First-principles data

compound; space group; case; functional; remark; result; observed
ZnO; P42/mnm; neutral O vacancy, under +3% of biaxial strain in the (001) plane, 32-atom cell, O-rich; r2SCAN+rVV10; -; formation energy 4.30 eV; -
T′-La₂CuO₄; -; -; DFT-PBEsol; -; volume 14.0 Å³/atom; La2CuO4 (Cmce): volume 13.58 Å³/atom (diffraction)
orthorhombic perovskite SrRuO₃; -; -; HSE03; doubtful: differences from other cells or methods may come from unequal k-meshes, smearings or other settings; largest spin moment on one atom 1.183 μB; ordered moment 1.4 μB (for Ru, neutron powder diffraction)
FeNi₃B₄; Amm2, no. 38; (010) slab, 7.1 Å slab; DFT-r2SCAN; doubtful; work function 4.96 eV; -
ordered Si₀.₅Sn₀.₂₅Ge₀.₂₅; P4/mmm, no. 123; -; DFT-PBE; doubtful; energy of mixing from SiSn and SiGe in the Fm-3m structure 48.76 meV/atom; -
ordered Zr₀.₂Ti₀.₈N; I4/m, no. 87; neutral titanium vacancy (V_Ti), 30-atom simulation cell; DFT-PBEsol; -; "mean outward shift of the defect site's first shell of neighbours 0.089 Å; largest shift of a host atom 0.122 Å"; -
Pd; -; (001) slab, 13.6 Å slab; PW91; doubtful: it includes the strain energy of another functional's geometry; surface energy 1.47 J/m2; Pd (fcc, Fm-3m): mean surface energy 2.1 J/m²
Ta₃Nb₃HgSn; R3, no. 146; -; SevenNet-l3i5 (machine-learned potential); -; bulk modulus 175 GPa; -
MnCr2O4; I41md; P substituting for O (site 1 of 2), 1 in 16; DFT-PBEsol; -; "net spin moment of the cell 1 μB; largest spin moment on one atom 4.215 μB"; -
delta-WN; P6̄m2, no. 187; neutral tungsten vacancy (V_W), 36-atom simulation cell; DFT-r2SCAN; -; "mean outward shift of the defect site's first shell of neighbours 0.051 Å; largest shift of a host atom 0.157 Å"; -
ordered Ba₀.₅Sr₀.₅TiO₃; Pm, no. 6; iron atom occupying a titanium lattice site (Fe_Ti), sublattice concentration 1/8; DFT-HSE06; -; "calculated gap between filled and empty levels 2.402 eV; net spin moment of the cell 2 μB; largest spin moment on one atom 1.763 μB"; -
rutile-type IrO₂; -; neutral iridium vacancy (V_Ir), 24-atom simulation cell; RPBE; -; density of states within about 0.4 eV of the Fermi level 0.543 states/eV per atom; -
InAlO₃; Cm, no. 8; -; SevenNet-0+D3(BJ) (machine-learned potential); -; volume 11.2 Å³/atom; -
Rh; P63/mmc; neutral Rh vacancy (site 2 of 2), 36-atom cell, from the pure elements; MEAM (force field); -; formation energy 2.68 eV; -
ordered In₀.₅Ga₀.₅P; P3m1, no. 156; (112̄0) slab, 8.0 Å slab; PBE+D3; -; ionization energy 5.44 eV; -
hcp Sc; P63/mmc; -; TPSS; -; density of states within about 0.4 eV of the Fermi level 1.753 states/eV per atom; -